Compound  Symmetry  System  observed  Theory  Remark  Result
CGaMo2 MAX phase  P6_3/mmc  under uniaxial strain of +2% in the [1-100] direction, other dimensions fixed  -  PET-OMat-S (machine-learned potential)  -  elastic strain energy 4.355 meV atom⁻¹; uniaxial stress (tension positive) 5.088 GPa
ScBa2TaO6  Amm2  on the lattice of ScPb2TaO6  unstrained ScBa2TaO6 (Fm-3m): band gap 4.66 eV (powder, diffuse reflectance)  sX-LDA  -  theoretical band gap Eg 2.52 eV
tetragonal Nb2Ru  P4/mmm  -  -  GAM  -  density of states N(E) averaged over approximately EF ± 0.2 eV 0.941 states/eV per atom
4H-ZnS  P63mc  at 7.5 GPa  ZnS (4H, P63mc) at ambient pressure: band gap 3.85 eV  HSE12s  -  theoretical direct band gap 3.995 eV
trigonal MoS3SeW  P3m1  +2.4% axial strain in the [0001] direction  -  PBEsol+DMFT  -  theoretical band gap Eg 0.71 eV
monoclinic AsBi3Se2Te4  Cm  -  -  optB86b-vdW  -  ΔEf -0.23 eV atom⁻¹
cubic cadmium gallium oxide  Fd-3m  at the lattice parameters of ZnGa2O4  -  DFT-r2SCAN  without LO-TO splitting  highest Γ-point phonon frequency 822 cm^-1
Pb2ZnSnSe4  P2/m  -  -  MACE-MPA-0 (machine-learned potential)  -  ΔEf -0.46 eV atom⁻¹
hexagonal Ag2Ti  P6/mmm  -  -  DFT-PBEsol  without LO-TO splitting  highest Γ-point phonon frequency 198 cm^-1
rhombohedral ordered Ge0.5Si3.5C  R3m  -1% (0001) biaxial strain  -  PET-MAD-S 1.6 (machine-learned potential)  without LO-TO splitting  highest Γ-point phonon frequency 767 cm^-1
Rb2AgAuTe2  P-6m2  -  -  DFT-r2SCAN  -  theoretical band gap Eg 0.00 eV
trigonal HgMg3SeTe3  P3m1  -  -  DFT-HSE06  -  lattice constant a 4.515 angstrom; cell length c 14.61 angstrom; ρ 4.734 g/cm3; mean nearest-neighbour (NN) spacing 2.721 angstrom
La4Se3SPo2  Cm  -  -  DFT-PBEsol  -  mean electronic dielectric constant ε∞ 8.814; polarization-averaged long-wavelength refractive index 2.969
monoclinic Cl6FeH  C2/m  P = 2 GPa  -  DFT-HSE06  -  net magnetization 0.00 μB/atom
rhombohedral CdGaInO6Si  R3  -  -  MACE-MPA-0 (machine-learned potential)  -  elastic constant C44 54.72 GPa; Γ-point frequency of the computational cell's topmost phonon branch 686.4 cm^-1; mixing energy relative to CdIn2SiO6 and CdGa2SiO6 in the R3 structure -19.11 meV atom⁻¹; VRH Poisson's ratio 0.323; longitudinal sound velocity vl (polycrystalline) 6.434 km s⁻¹; vt (polycrystal) 3.289 km s⁻¹
NiPbO3  R-3  -  -  DFT-HSE06  doubtful: it relaxed to a cell whose proportions differ from the given one's by over 8%  volume per atom 16.7 Å³/atom
tetragonal ordered Mo0.5W0.5O2  P-42_1m  -  -  DFT-PBEsol  -  volume per atom 11.0 Å³/atom
Ca2MgNAs  P4/mmm  -  -  PET-OMAD-S (machine-learned potential)  -  incompressibility 73 GPa
MgIr3  Imm2  at 6 GPa  -  DFT-r2SCAN  -  density of states N(E) averaged over approximately EF ± 0.2 eV 0.428 states/eV per atom; Fermi-surface average of vF 6.004 10⁵ m/s
Ba2MgS2Br2  I4/mmm  -  -  PET-OMat-S+D3(BJ) (machine-learned potential)  -  Voigt–Reuss–Hill shear modulus 19.13 GPa; aggregate Young's modulus Y (VRH) 49.27 GPa; elastic constant C11 76.21 GPa; elastic constant C12 24.04 GPa; elastic constant C13 20.46 GPa; elastic constant C33 67.62 GPa
tetragonal Hf2PdW  P4/mmm  +4.5% axial strain in the [110] direction  -  PET-OMat-S (machine-learned potential)  without LO-TO splitting  highest Γ-point phonon frequency 171 cm^-1
rhombohedral CGeZr2  R3m  -  -  DFT (LDA)  -  density of states N(E) averaged over approximately EF ± 0.2 eV 0.440 states/eV per atom; Fermi-surface average of vF 5.014 10⁵ m/s
triclinic Br5H2In  P1  at the lattice parameters of H2GaBr5  -  r2SCAN+D3(BJ)  -  mean nearest-neighbour (NN) spacing 1.918 angstrom; In-site bond length averaged over the 4 nearest neighbours 2.536 angstrom
ZrRu4Ga3  P4/mmm  -  -  MACE-MPA-0 (machine-learned potential)  without LO-TO splitting  highest Γ-point phonon frequency 224 cm^-1
monoclinic Cd4SSeTe3Zn  Cm  -  -  DFT-HSE06  -  volume per atom 30.4 Å³/atom
Ti5MoCo4  P4/mmm  -0.75% biaxial strain in the (110) plane  -  MACE-MPA-0 (machine-learned potential)  -  elastic strain energy 1.005 meV atom⁻¹; mean in-plane stress (negative in compression) -1.589 GPa
orthorhombic CaMg3O4  Cmmm  -  -  DFT-PBEsol  -  ΔEf -2.78 eV atom⁻¹
monoclinic GaK3O8P2  C2/m  -  -  DFT-PBEsol  -  conduction-band effective mass 0.53 m_0
wurtzite cadmium(II) telluride  P6_3mc  -  CdTe (F-43m): volume 34.01 Å³/atom (diffraction)  PET-OMat-S (machine-learned potential)  -  volume per atom 36.4 Å³/atom
trigonal HfS2Se4Zr2  P3m1  +1.5% (0001) biaxial strain  -  rVV10  -  elastic strain energy 4.603 meV atom⁻¹; mean in-plane stress (negative in compression) 1.926 GPa
monoclinic GaLu2Pt2  C2/m  -  -  DFT-r2SCAN  -  density of states N(E) averaged over approximately EF ± 0.4 eV 0.546 states/eV per atom; Γ-point frequency of the computational cell's topmost phonon branch 220.4 cm^-1
monoclinic aluminium orthovanadate  P2/c  P = 3 GPa  -  WC  -  volume per atom 9.0 Å³/atom